{"compound": "Mg4TeSe3", "space_group": "P-43m", "method": "PET-OMAD-S (machine-learned potential)", "shear modulus (Hill average) [GPa]": 10.90, "Young's modulus (Hill average) [GPa]": 30.11, "elastic constant C11 [GPa]": 50.36, "elastic constant C12 [GPa]": 38.19, "elastic constant C44 [GPa]": 16.09, "Poisson's ratio (Hill average)": 0.381}
{"compound": "AuAg3", "space_group": "Pmmn, orthorhombic", "method": "PET-OMat-S (machine-learned potential)", "volume [Å³ per atom]": 17.8}
{"compound": "B2 HfPt", "method": "rSCAN", "bulk modulus [GPa]": 195}
{"compound": "CrTaTe4", "space_group": "Cmmm, orthorhombic", "method": "DFT-PBEsol", "density of states within about 0.2 eV of the Fermi level [states/eV per atom]": 0.591, "spin polarisation near the Fermi level [%]": 23.19, "largest spin moment on one atom [μB]": 2.588}
{"compound": "fcc elemental silver", "experiment": "volume = 16.87 Å³/atom (diffraction)", "method": "MACE-MPA-0 (machine-learned potential)", "volume [Å³ per atom]": 18.0}
{"compound": "In4P3Sb", "space_group": "P3m1, trigonal", "method": "GFN1-xTB (tight binding)", "volume [Å³ per atom]": 28.3}
{"compound": "CuSnO2", "space_group": "I4mm", "method": "DFT (LDA)", "volume [Å³ per atom]": 14.7}
{"compound": "Ti3Nb3C4", "space_group": "P-3m1, trigonal", "system": "at p = 10 GPa", "method": "DFT (r2SCAN)", "volume [Å³ per atom]": 12.2}
{"compound": "PbGeO4", "space_group": "Cmmm", "method": "DFT (r2SCAN)", "remark": "doubtful: it includes the strain energy of another functional's geometry", "energy of formation [eV per atom]": -1.29}
{"compound": "gamma-cuprous bromide", "experiment": "band gap = 3.08 eV (direct)", "method": "hybrid DFT (HSE06)", "calculated band gap [eV]": 2.13}
{"compound": "Na4In2SbAs", "space_group": "P4/mmm", "method": "DFT-PBEsol", "volume [Å³ per atom]": 24.1}
{"compound": "La2YAl3O9", "space_group": "P-3m1, trigonal", "system": "uniaxial strain ∥ [11-20]: +0.8%", "method": "DFT-PBE", "mean electron mass [electron masses]": 0.55}
{"compound": "Ge2CO6", "space_group": "C222, orthorhombic", "system": "cell parameters taken from Si2CO6", "method": "DFT-PBEsol", "mean electron mass [electron masses]": 0.52}
{"compound": "CaF2 (calcium fluoride)", "space_group": "Pmc2_1, orthorhombic", "experiment": "CaF2 (Fm-3m): smallest direct gap = 12.1 eV (far-UV reflectance)", "method": "GW (G₀W₀@PBE)", "calculated smallest direct gap [eV]": 10.42}
{"compound": "Ti3HfCN3", "space_group": "Amm2, orthorhombic", "system": "+2.25% (100) biaxial strain, out-of-plane dimension fixed", "method": "DFT (r2SCAN)", "density of states within about 0.2 eV of the Fermi level [states/eV per atom]": 0.384}
{"compound": "GaAlO3", "space_group": "R-3, rhombohedral", "system": "uniaxial strain ∥ [0001]: +1.2%", "method": "DFT (LDA)", "mean electron mass [electron masses]": 0.31}
{"compound": "La3GdPt4Bi4", "space_group": "P-43m", "method": "DFT (r2SCAN)", "net moment [μB per atom]": 0.59}
{"compound": "Sn2Ge7Si", "space_group": "R3m, rhombohedral", "method": "DFT-PBE", "elastic constant C44 [GPa]": 33.45, "Poisson's ratio (Hill average)": 0.224, "Vickers hardness (empirical estimate) [GPa]": 5.474, "longitudinal speed of sound in a polycrystal [km/s]": 4.548, "transverse speed of sound in a polycrystal [km/s]": 2.713, "elastic Debye temperature [K]": 301.4}
{"compound": "GeTiSe4", "space_group": "Cmmm", "method": "BLYP", "volume [Å³ per atom]": 25.8}
{"compound": "Sr2NbTiO6", "space_group": "P4/mmm, tetragonal", "system": "uniaxial strain ∥ [001]: +1%", "method": "DFT-PBE", "mean transverse strain [%]": -0.205}
{"compound": "NiFe", "space_group": "Pm-3m, cubic", "experiment": "NiFe (P4/mmm): volume = 11.49 Å³/atom (diffraction)", "method": "RPBE", "volume [Å³ per atom]": 12.0}
{"compound": "ZrTiO4 (zirconium titanate)", "space_group": "P2/c, monoclinic", "experiment": "ZrTiO4 (alloy, Pbcn): band gap = 3.65 eV (diffuse reflectance at room temperature)", "method": "DFT-PBE", "calculated band gap [eV]": 2.72}
{"compound": "InAl3P4", "space_group": "P3m1", "method": "PBEsol0", "calculated smallest direct gap [eV]": 3.061}
{"compound": "Li5MoNAs2", "space_group": "P4/mmm, tetragonal", "method": "DFT-PBEsol", "density [g/cm³]": 4.123, "mean distance to the nearest neighbour [Å]": 2.202, "lattice constant a [Å]": 5.473, "lattice constant c [Å]": 3.959, "mean distance from the Mo site to its 2 nearest neighbours [Å]": 1.980}
{"compound": "orthorhombic LISe", "method": "DFT-PBE", "volume [Å³ per atom]": 27.1}
{"compound": "InAlZnO4", "space_group": "R3m, rhombohedral", "method": "r2SCAN+rVV10", "mean electron mass [electron masses]": 0.28}
{"compound": "alpha-Ti", "space_group": "P63/mmc", "system": "+2.25% uniaxial strain along [0001]", "method": "DFT (r2SCAN)", "remark": "without LO-TO splitting", "top optical phonon [cm⁻¹]": 164}
{"compound": "Ti6NbN7", "space_group": "R-3m, rhombohedral", "system": "at p = 9 GPa", "method": "DFT-PBE", "lattice constant a [Å]": 2.985, "lattice constant c [Å]": 51.52, "density [g/cm³]": 5.992, "mean distance to the nearest neighbour [Å]": 2.107, "shortest distance from N to its first shell of neighbours [Å]": 2.090, "longest distance from N to its first shell of neighbours [Å]": 2.189}
{"compound": "HfTaSe4", "system": "sheet, +2% biaxial strain in its plane", "method": "DFT (LDA)", "density of states within about 0.2 eV of the Fermi level [states/eV per atom]": 0.406}
{"compound": "HfSiO4", "space_group": "I41md", "experiment": "HfSiO4 (I41/amd): formation enthalpy = -2050 kJ/mol (powder, 298 K, drop solution calorimetry)", "method": "SevenNet-l3i5 (machine-learned potential)", "energy of formation [eV per atom]": -2.91}
{"compound": "InGa3AlAs5", "space_group": "C2", "system": "C2 order with 40% unlike pairs", "method": "MACE-MPA-0 (machine-learned potential)", "volume [Å³ per atom]": 24.8}
{"compound": "Ca2AuN", "space_group": "Fm-3m, cubic", "system": "at p = 7.5 GPa", "method": "DFT (r2SCAN)", "calculated smallest direct gap [eV]": 0.934}